formula  symmetry  case  expt.  theory  remark  result
silver(I) phosphate  P-3m1, #164  [11-20] axis strained uniaxially by -0.5%  -  hybrid DFT (HSE06)  -  calculated Eg (direct) 2.428 eV; elastic strain energy 0.086 meV/atom; σ (uniaxial, tension positive) -0.384 GPa
HgZn3S2Se2  P3m1, #156  -  -  DFT (r2SCAN)  -  formation energy -0.7 eV per atom
TaNi5  Cmmm, #65  -  -  HISS  -  calculated band gap Eg 0.0 eV
CoMnCr4Se8  F-43m, #216  -  -  DFT (LDA)  not the ground state; doubtful: the run may have ended in a false, metastable or unconverged electronic or spin state  total magnetic moment per atom 0.0 Bohr magnetons per atom
silver indium ditelluride  I-42m, #121  -  -  DFT-PBEsol  doubtful  directionally averaged hole effective mass (harmonic mean) 1.123 m₀
SrCaTi2O6  R3, #146  -  Sr0.5Ca0.5TiO3 (alloy): static permittivity 236 (ceramic, at 1.2 GHz)  r2SCAN+D3(BJ)-ATM  -  total (electronic + ionic) dielectric constant 17
Ba3Mg3SbAs2H3  R3, #146  -  -  DFT (r2SCAN)  -  D_calc 4.439 g cm⁻³; mean distance to the closest neighbouring atom 2.296 Å; a-axis lattice constant 7.938 Å; lattice parameter c 15.62 Å; mean As–neighbor distance (3 nearest neighbors) 2.632 Å; mean Sb–neighbor distance (3 nearest neighbors) 2.807 Å
ZnGe  Cm, #8  -  -  hybrid DFT (HSE06)  -  volume 20 A^3/atom
LiBaN  P42/mmc, #131  -  -  DFT-PBEsol  without LO-TO splitting  highest Γ-point phonon frequency 548 cm⁻¹
BeZn2SeTeS  Cm, #8  -  -  optB88-vdW  doubtful: it includes the strain energy of another functional's geometry  formation energy -0.7 eV per atom
PbGe2Si2  Imm2  -  -  PET-OMAD-S (machine-learned potential)  -  formation energy 0.2 eV per atom
Sr2MgBN3  P4/mmm, #123  -  -  hybrid DFT (HSE06)  -  formation energy -0.8 eV per atom
CsGeSbI6  P312, #149  -  -  DFT-PBEsol  -  lowest Γ-point phonon frequency excluding acoustic modes (imaginary reported as negative) 16.84 cm⁻¹
GaB4As3PSb  P1  -2.4% uniaxial strain along [100], other dimensions held  -  DFT (r2SCAN)  -  elastic strain energy 6.566 meV/atom; σ (uniaxial, tension positive) -5.676 GPa
VMo  Pm-3m, #221  -  -  DFT (LDA)  -  volume 14 A^3/atom
AlCu  P6/mmm, #191  [1-100] axis strained uniaxially by +2.4%  -  SevenNet-0 (machine-learned potential)  -  elastic strain energy 2.589 meV/atom; σ (uniaxial, tension positive) 2.217 GPa
zirconium fluoride  Fdd2, #43  -  -  TASK  -  calculated band gap Eg 7.9 eV
InGa6P7  Imm2, #44  under biaxial strain of +2.4% in the (001) plane  -  DFT (r2SCAN)  -  total (electronic + ionic) dielectric constant 12
MgLa2SnO6  R-3, #148  -  -  r2SCAN+D3(BJ)-ATM  -  volume 13 A^3/atom
Cs3ReO4  I-42m  -  -  DFT-PBEsol  -  lowest Γ-point phonon frequency excluding acoustic modes (imaginary reported as negative) 46.74 cm⁻¹; direction-averaged optical dielectric constant 3.593; long-wavelength index of refraction (isotropic average) 1.895
gallium orthotantalate  Cmmm, #65  [010] axis strained uniaxially by +2%  -  hybrid DFT (HSE06)  -  longest center-to-vertex distance in the O coordination polyhedron 2.116 Å; mean strain normal to the load axis -0.277 %
Ga4NAs3  Pmm2  on the lattice of Ga4NP3  -  hybrid DFT (HSE06)  -  calculated band gap Eg 0.0 eV
NbAs  I41md  +2.4% biaxial strain in the (100) plane, other dimensions held  unstrained NbAs (non-centrosymmetric body-centred tetragonal (NbAs type), I41md): highest zone-centre phonon 268.2 cm⁻¹ (single crystal, 300 K, polarized micro-Raman)  DFT (r2SCAN)  without LO-TO splitting  highest Γ-point phonon frequency 251 cm⁻¹
HfMo2PtS8  C2/m, #12  -  -  DFT (r2SCAN)  -  formation energy -0.8 eV per atom